At the r²SCAN+U level, Bi2NiTeO8 (Cmmm) (remark: has imaginary modes; without LO-TO splitting) shows a maximum zone-center phonon frequency (no LO-TO splitting) of 668 cm⁻¹.
According to DFT-r2SCAN, AuPO4 (C2/c) (remark: without LO-TO splitting) has a maximum zone-center phonon frequency (no LO-TO splitting) of 1094 cm⁻¹.
At the r²SCAN+U level, Rb3FeO3 (C2/m) (remark: without LO-TO splitting) shows a maximum zone-center phonon frequency (no LO-TO splitting) of 633 cm⁻¹.
According to DFT-r2SCAN, Sr2Ir(OH)8 (P21/c) (remark: without LO-TO splitting) has a maximum zone-center phonon frequency (no LO-TO splitting) of 3762 cm⁻¹.
At the DFT-r2SCAN level, Ca4N2Se (Cmcm) (remark: without LO-TO splitting) shows a maximum zone-center phonon frequency (no LO-TO splitting) of 517 cm⁻¹.
At the r²SCAN+rVV10 level, K4ZnP2 (R-3m) (remark: without LO-TO splitting) shows a maximum zone-center phonon frequency (no LO-TO splitting) of 423 cm⁻¹. In experiments on it, the highest zone-centre phonon is 415 cm⁻¹ (powder, far-infrared absorption).
At the DFT-r2SCAN level, CsReOF6 (P21/c) (remark: without LO-TO splitting) shows a maximum zone-center phonon frequency (no LO-TO splitting) of 1045 cm⁻¹.
At the DFT-r2SCAN level, PdAlCr4S8 (I-4m2) (remark: without LO-TO splitting) shows a maximum zone-center phonon frequency (no LO-TO splitting) of 417 cm⁻¹.
According to DFT-r2SCAN, MgGaSb (Pnma) (remark: without LO-TO splitting) has a maximum zone-center phonon frequency (no LO-TO splitting) of 216 cm⁻¹.
At the r²SCAN+rVV10 level, In4GeS3 (Pmmn) (remark: has imaginary modes; without LO-TO splitting) shows a maximum zone-center phonon frequency (no LO-TO splitting) of 265 cm⁻¹.
According to r²SCAN+rVV10, InSe3 (P1) (remark: without LO-TO splitting) has a maximum zone-center phonon frequency (no LO-TO splitting) of 262 cm⁻¹.
According to DFT-r2SCAN, InVO2(SeO3)2 (Pm) (remark: has imaginary modes; without LO-TO splitting) has a maximum zone-center phonon frequency (no LO-TO splitting) of 1030 cm⁻¹.
At the r²SCAN+U level, MgNiP2O7 (C2) (remark: without LO-TO splitting) shows a maximum zone-center phonon frequency (no LO-TO splitting) of 1145 cm⁻¹.
At the DFT-r2SCAN level, crawfordite (Na3Sr(CO3)(PO4)) (remark: without LO-TO splitting) shows a maximum zone-center phonon frequency (no LO-TO splitting) of 1479 cm⁻¹.
At the DFT-r2SCAN level, Mn2Al3 (P4132) (remark: without LO-TO splitting) shows a maximum zone-center phonon frequency (no LO-TO splitting) of 367 cm⁻¹.
At the DFT-r2SCAN level, RbCr3S3 (P63/m) (remark: without LO-TO splitting) shows a maximum zone-center phonon frequency (no LO-TO splitting) of 340 cm⁻¹.